Q: What does GGA-PBEsol give for W$_2$AlSb$_3$ (P-4m2)?
A: The theoretical energy band gap is 0.00 eV.

Task: estimate the TASK result for hexagonal gallium(II) sulfide (initial space group P63/mmc).
Answer: theoretical energy band gap 2.61 eV
Experiment gives it a band gap of 2.5 eV.

Q: What does HSE06 give for CsPbAlCl$_6$ (P312)?
A: The theoretical energy band gap is 5.02 eV.

Task: estimate the GGA-PBEsol result for Mg$_3$ZnS$_4$ (Cmmm).
Answer: theoretical energy band gap 1.19 eV

Q: What does GGA-PBEsol give for Li$_4$CuNCl$_2$ (Immm)?
A: The theoretical energy band gap is 1.10 eV.

Q: What does r²SCAN give for Ag2Al2SeS3 (C2)?
A: The theoretical energy band gap is 2.30 eV.

Q: What does HISS give for CSi$_3$ (P-4m2)?
A: The theoretical energy band gap is 0.00 eV.

Task: estimate the PBEsol+U result for Cs$_5$CuO$_2$Te (P4/mmm).
Answer: theoretical energy band gap 0.96 eV

Q: What does B1WC give for HfTi$_3$Se$_8$ (P1)?
A: The theoretical energy band gap is 0.75 eV.

Q: What does PBEsol+D3(BJ) give for In$_4$AlSb$_5$ (I-4m2) (+2.25% shear, axes [110] and [001]) (remark: doubtful: the gap is so narrow that the bands may be crossed or inverted)?
A: The theoretical energy band gap is 0.12 eV.

Task: estimate the HSE06 result for LiYSSe (R3m).
Answer: theoretical energy band gap 2.66 eV

Task: estimate the LDA result for Na$_2$SnMg$_2$Te$_4$ (C2/m).
Answer: theoretical energy band gap 0.70 eV

Q: What does PBEsol+D3(BJ) give for MgCdHg$_2$Se$_4$ (I-42m)?
A: The theoretical energy band gap is 0.15 eV.

Task: estimate the DD-PBE0 result for CsKAuSb (P2$_1$/m).
Answer: theoretical energy band gap 1.32 eV

Task: estimate the HSEsol result for zirconium silicon telluride (P4/nmm).
Answer: theoretical energy band gap 0.00 eV

Task: estimate the HSE06 result for ScBi$_2$SbS$_6$ (P1) (uniaxial [001] strain of +2.4%, laterally clamped).
Answer: theoretical energy band gap 2.42 eV

Q: What does LC-ωPBE give for Pb4SSeTe2 (Pmm2)?
A: The theoretical energy band gap is 4.54 eV.

Q: What does SCAN+rVV10 give for AlGaN2 (Pmn21)?
A: The theoretical energy band gap is 3.40 eV.

Q: What does HSE12s give for Pt$_5$Pb (Cmmm)?
A: The theoretical energy band gap is 0.00 eV.

Task: estimate the HSE06 result for BeZnSi2P4 (I-4).
Answer: theoretical energy band gap 1.99 eV

Q: What does MGGAC give for LaHfNO2 (I212121)?
A: The theoretical energy band gap is 3.04 eV.
In experiments on LaHfNO2 (Pnma), the band gap is 3.35 eV.

Task: estimate the HSE06+D3 result for hexabromodisilane (R-3) (at 1 gigapascals).
Answer: theoretical energy band gap 5.31 eV

Q: What does HSE06 give for NbCo$_2$Cu (Fm-3m) (under biaxial strain of +0.75% in the (001) plane)?
A: The theoretical energy band gap is 0.00 eV.

Task: estimate the HSEsol+SOC result for Ga$_2$Al$_4$N$_5$P (P3m1).
Answer: theoretical energy band gap 0.00 eV